Formula, Symmetry, System, expt., Method, Remark, Result
orthorhombic LaYRu6Si4, "Pmmm, No. 47", -, -, PET-OMat-S (machine-learned potential), without LO-TO splitting, highest phonon wavenumber at q = 0 (without LO–TO splitting) 419 cm⁻¹
monoclinic ordered Ge0.5Si0.5O2, "C2, No. 5", "biaxial ε∥ = -0.75%, (001) plane", -, HSE06@PBE, -, calculated Eg 5.9 eV
hexagonal ordered W0.5Mo0.5Se2, "P-6m2, No. 187", "biaxial ε∥ = -1.2%, (0001) plane", "W0.5Mo0.5Se2 (monolayer, P63/mmc): optical gap 1.57 eV (monolayer, 300 K, photoluminescence)", GW (G₀W₀@PBE), doubtful, calculated Eg 1.1 eV
ZrSeTe, -, "2D sheet, uniaxial ΔL/L0 = -2% along the in-plane direction orthogonal to a shortest lattice vector", -, DFT-PBEsol, -, D(E) averaged from about 0.2 eV below to about 0.2 eV above EF 0.299 states/eV per atom; E_strain 2.189 meV per atom; uniaxial stress as force per unit width (positive for tension) -0.778 N/m
CsCl-type ScRu, -, at p = 16 GPa, -, DFT-PBE, -, D(E) averaged from about 0.2 eV below to about 0.2 eV above EF 0.791 states/eV per atom; Fermi velocity averaged over the Fermi surface 5.792 10⁵ m/s
monoclinic ordered Sb2S1.5Te1.5, "C2/m, No. 12", at p = 2 GPa, -, PBE+D3(BJ), -, maximum distance from Sb to its first-shell neighbors 3.031 Å; relative volume variation -4.649 %
rhombohedral InScO3, "R3c, No. 161", -, -, MACE-MPA-0 (machine-learned potential), without LO-TO splitting, highest phonon wavenumber at q = 0 (without LO–TO splitting) 606 cm⁻¹
hexagonal WSbI, "P-6m2, No. 187", -, -, rev-vdW-DF2, -, lattice constant a 3.368 Å; cell length c 14.73 Å; ρ 9.925 g/cm³; average nearest-neighbor distance 2.810 Å